Computed values

Au-Ag-In compound Au5Ag6In3 in P3m1, Sn at the In position (site 3 of 3), 16.7% Sn-doped by r²SCAN -> cell parameter a 3.035 Å, length of lattice vector c 32.87 Å, average nearest-neighbor distance at the 12-coordinate dopant site 3.058 Å, volume change per atom 0.692 %
MoPt2SiGe2 in Pmc21 by optB88-vdW -> density of states within about 0.4 eV of the Fermi energy 0.250 states/eV per atom
KAsF6 (potassium hexafluoroarsenate) in C2/m by PET-MAD-S 1.6 (machine-learned potential) -> wavenumber of the lowest-lying optical phonon at the Brillouin zone centre (negative if imaginary) -28.57 cm^-1
Y-Sc-Pd-Ga compound YScPd2Ga2 in P-3m1, (11-20) face, 6.6 Å slab by HSE -> calculated band gap 0.0 eV
Pd-Ni compound PdNi5 in P-3m1, Pt at the Ni position (site 3 of 3), 20% Pt-doped by HISS -> density of states within about 0.4 eV of the Fermi energy 0.320 states/eV per atom, spin polarisation in the vicinity of the Fermi level -25.50 %, cell spin magnetic moment 4.987 μ_B, largest local magnetic moment (spin contribution) 1.327 μ_B
Ni-Zn-Al compound Ni3ZnAl2 in P4/mmm by GGA-PBEsol -> density of states within about 0.2 eV of the Fermi energy 0.461 states/eV per atom, Hill shear modulus 63.57 GPa, Hill-averaged Young's modulus 169.8 GPa, elastic modulus C11 204.0 GPa, elastic modulus C12 155.2 GPa, elastic modulus C13 158.1 GPa
CaCu2O3 (calcium copper oxide) in Pmmn, La at the Ca position, site fraction 1/8 by r2SCAN+rVV10+SOC -> density of states within about 0.4 eV of the Fermi energy 0.308 states/eV per atom
D011 nickel trialuminide, Ga at the Ni position, site fraction 1/8 by BEEF-vdW (remark: doubtful: it includes the strain energy of another functional's geometry) -> substitution energy 2.3 eV
TlPdF3 (thallium palladium fluoride) in Pm-3m, neutral F vacancy, 40-site supercell, all Δμ = 0 relative to the elemental phases by WC (remark: doubtful: it includes the strain energy of another functional's geometry) -> formation energy 3.3 eV
InAl5P3Sb3 in P3m1, Pb at the In position, site fraction 1/4 by LDA (remark: doubtful: it includes the strain energy of another functional's geometry) -> substitution energy 0.7 eV
Ba-Mg-Au compound BaMgAu in P4/nmm by HSE -> calculated band gap 0.0 eV
Ag-Cu compound AgCu6 in Immm, (100) face, 3.9 Å slab by PET-OMat-S (machine-learned potential) -> surface energy 1.5 J m-2
YMoN3 (yttrium molybdenum nitride) in Ama2, (100) face, 3.7 Å slab by GGA-PBEsol -> IP 4.4 eV
SrCa2CuF8 (strontium calcium copper fluoride) in P-1, neutral H in an interstitial position, 36-atom supercell by HSE (remark: doubtful: the cell's symmetry or starting geometry may have kept it from a lower structure) -> calculated E_LUMO − E_HOMO 0.057 eV
ScIn3S6 (scandium indium sulfide) in R3, As at the S position (site 2 of 2), site fraction 1/18 by r²SCAN -> cell spin magnetic moment 1 μ_B, largest local magnetic moment (spin contribution) 0.441 μ_B
SrAl3Si (strontium aluminum silicide) in I4mm by optB88-vdW -> density of states within about 0.4 eV of the Fermi energy 0.381 states/eV per atom
SrMnSb2 (strontium manganese antimonide) in P4/nmm, (101) face, 12.2 Å slab by r²SCAN (remark: not the ground state) -> net spin moment 0.9 Bohr magnetons per atom
Mg8ScPt6 in R-3 by r²SCAN -> average volume per atom 19 Å^3/atom
ZnSnSi2O7 in C2/c, Cd at the Zn position, site fraction 1/4 by sX-LDA -> calculated max. energy gap near E_F 4.607 eV, calculated E_LUMO − E_HOMO 4.607 eV
Ti-Pd compound TiPd in P21/m by LDA -> density of states within about 0.2 eV of the Fermi energy 1.094 states/eV per atom, average v_F 2.861 10⁵ m/s
Li2BaSiSSe3 in Cm, Br at the Se position (site 1 of 2), site fraction 1/12 by WC -> cell spin magnetic moment 1 μ_B, largest local magnetic moment (spin contribution) 0.432 μ_B
Mn3Si2 (manganese silicide) in R-3m by LDA (remark: doubtful: it includes the strain energy of another functional's geometry) -> E_form -0.1 eV per atom
Rb2NaIrCl6 (rubidium sodium iridium chloride) in P-3m1, (11-20) face, 10.5 Å slab by HSE -> average nearest-neighbor distance ⟨d_NN⟩ 2.575 Å, film thickness (nucleus to nucleus) 10.32 Å, minimum interatomic distance 2.348 Å
HfTi2Cu4Si4 (hafnium titanium copper silicide) in Imm2 by PET-OMAD-S (machine-learned potential) -> Hill shear modulus 73.28 GPa, Hill-averaged Young's modulus 188.1 GPa, highest Γ-point phonon frequency of the simulation cell 415.8 cm^-1, Hf3Cu4Si4–Ti3Cu4Si4 mixing energy (Immm endmembers as reference) 9.507 meV per atom, ν_VRH 0.284, longitudinal acoustic velocity (polycrystalline average) 5.867 km/s
Cs2TlMnCl6 (cesium thallium manganese chloride) in Fm-3m, (110) face, 14.9 Å slab by r2SCAN+rVV10 -> density of states within about 0.2 eV of the Fermi energy 0.161 states/eV per atom, spin polarisation in the vicinity of the Fermi level 100 %, largest local magnetic moment (spin contribution) 4.226 μ_B
RbAcIn2Br6 (rubidium actinium indium bromide) in R3, Zn at the In position (site 1 of 2), site fraction 1/6 by r²SCAN -> cell parameter a 8.153 Å, length of lattice vector c 21.74 Å, average nearest-neighbor distance at the 6-coordinate dopant site 3.126 Å, volume change per atom -2.321 %
MgCdZn3Te5 (magnesium cadmium zinc telluride) in Imm2 by PET-MAD-S 1.6 (machine-learned potential) -> bulk elastic modulus 42 GPa
Ag-Al compound Ag3Al in C2/c by r²SCAN -> E_form 0.0 eV per atom
MgPb3S3Se in P1, neutral Pb vacancy (site 2 of 3), 32-atom cell, from the pure elements by r2SCAN+rVV10 -> formation energy 2.6 eV
Hf3P (hafnium phosphide) in Cmcm by HSE -> calculated band gap 0.0 eV
Ti-Ga compound Ti3Ga in Pm-3m by r2SCAN+SOC (remark: doubtful) -> average v_F 2.097 10⁵ m/s
kesterite CZTSe, Cd at the Sn position, site fraction 1/4 by HSE (remark: doubtful) -> calculated max. energy gap near E_F 0.613 eV [observed: undoped Cu2ZnSnSe4 (tetragonal (kesterite or stannite), I-4): band gap 0.95 eV (300 K, spectroscopic ellipsometry)]